Zn2GaAl3O8 in R-3m, rhombohedral / DFT-PBEsol / cell parameter a: 5.749 Å / length of lattice vector c: 14.24 Å / crystal density: 5.005 g cm⁻³ / average distance from each atom to its closest neighbor: 1.930 Å / Zn–neighbour distance averaged over the 4 closest atoms: 1.956 Å
MgC2(001) in I4/mmm, tetragonal, slab thickness = 5.6 Å / DFT-PBEsol (remark: doubtful: it includes the strain energy of another functional's geometry) / surface energy γ: 1.20 J/m^2
SnCuO2 in P4mm, tetragonal, two-dimensional (2D) nanosheet, 2 layers thick / DFT-PBEsol (remark: doubtful) / work function: 5.06 eV
α-Ti in P6_3/mmc, hexagonal, neutral H in an interstitial position (H_i), 36-atom cell, chemical potentials of the pure elements / DFT-PBE / defect formation energy: -0.43 eV
Sc3Al2N5 in R-3m, rhombohedral, neutral N monovacancy (V_N) (site 1 of 3), 40-atom cell, chemical potentials of the pure elements / PET-OMat-S+D3(BJ) (machine-learned potential) / defect formation energy: 4.01 eV
güggenite (MgCu2O3), (100) slab, slab thickness = 8.1 Å / PW91 / ionization potential (IP): 4.60 eV
AlGaPAs in I2_12_12_1, orthorhombic / DFT-PBE / V/N: 22.2 Å3/atom
Li2SnN2(10-11) in P-3m1, trigonal, slab thickness = 10.1 Å / PBE0@PBE / theoretical bandgap energy: 2.72 eV
CoNiGeSi(110) in Pmm2, orthorhombic, slab thickness = 6.7 Å / DFT-PBE / theoretical bandgap energy: 0.00 eV
wurtzite BP(10-10) in P6_3mc, hexagonal, slab thickness = 5.5 Å / DFT-PBE / theoretical bandgap energy: 0.93 eV [experimental value: bulk BP (F-43m): band gap 2.0 eV (300 K)]
SrAl4 in I4/mmm, neutral N interstitial, 25-atom cell / WC / density of states within about 0.4 eV of the Fermi energy: 0.267 states/eV per atom
TiNbO4 in Cmmm, orthorhombic / CHGNet 0.3.0 (machine-learned potential) / V/N: 11.5 Å3/atom